At the PBE+U level, K₂CoZn₂O₄ [No. 15] shows a largest local magnetic moment (spin contribution) of 2.640 μ_B.
According to DFT-PBEsol, ordered InGa₀.₅Al₀.₅S₃ [No. 146] has an effective mass of electrons of 0.09 m_e.
According to DFT (LDA), PbCl2-type strontium fluoride has a hole conductivity effective mass (directional harmonic mean) of 2.086 m_e.
According to HSE06@PBE, cubic antiperovskite Ca₃SbN (-1% uniaxial strain along [110]) has a calculated lowest direct band-gap energy E_dir of 1.278 eV.
According to DFT-PBEsol, ordered Ge₀.₂₅Si₀.₇₅ [No. 5] (-4.5% biaxial strain in the (001) plane, other dimensions held) has a ⟨dNN⟩ of 2.289 Å, a d_min(Ge–first shell) of 2.312 Å and a first-shell Ge bond distance (max.) of 2.404 Å.
At the PET-OMat-S (machine-learned potential) level, hexagonal antiperovskite SbBa3N [P63/mmc] shows a formation energy from the elements of -0.82 eV/atom.
At the DFT-r2SCAN level, V₄TlO₁₀ [No. 12] shows a largest local magnetic moment (spin contribution) of 0.440 μ_B.
At the DFT-PBE level, ordered In₀.₂₅Ga₀.₅Al₀.₂₅Sb [No. 1] shows an a of 4.465 Å, a unit cell dimension b of 7.740 Å, a cell length c of 7.770 Å, a crystallographic density Dx of 5.037 g cm⁻³ and a ⟨dNN⟩ of 2.710 Å.
At the SevenNet-l3i5 (machine-learned potential) level, cadmium selenate [No. 63] (+2.25% uniaxial strain along [100], other dimensions held) shows a strain-induced change in total energy of 2.676 meV atom⁻¹ and a stress along the uniaxial loading direction (positive for tension) of 2.410 GPa.
At the rVV10 level, MgSn₃Zn₂O₆ [No. 156] shows a cell volume per atom of 16.0 Å3/atom.
In the lab, Nb2O5 (P2/m) shows a = 21.08, b = 3.83, c = 19.33 Å (298 K, powder X-ray diffraction, on the paper's own axes) and a density of 4.55 g/cm³ (H-Nb2O5). At the DFT-PBEsol level, niobium pentoxide [No. 10] shows an a of 3.836 Å, a unit cell dimension b of 3.848 Å, a cell length c of 6.748 Å, a crystallographic density Dx of 4.590 g cm⁻³, a ⟨dNN⟩ of 1.920 Å and a cell angle beta (conventional cell) of 105.1 deg.
At the MACE-MPA-0 (machine-learned potential) level, Ti3Ta2Rh4Cu [P4mm] shows a K0 of 193 GPa.
According to HSE06@PBE, ZrPtS₄ [No. 12] has a calculated Eg of 1.08 eV.
According to MACE-MPA-0 (machine-learned potential), AlGeN₂ [No. 194] has a cell volume per atom of 11.9 Å3/atom.
At the HSE06@PBE level, ordered Ge₀.₅Si₀.₅O₂ [No. 65] (+2% biaxial strain in the (001) plane) shows a calculated lowest direct band-gap energy E_dir of 4.784 eV.
According to DFT-PBEsol, KTiOSe [No. 25] has an a of 3.486 Å, a unit cell dimension b of 4.247 Å, a cell length c of 6.232 Å, a crystallographic density Dx of 3.275 g cm⁻³, a ⟨dNN⟩ of 2.235 Å and a d_min(O–first shell) of 1.914 Å.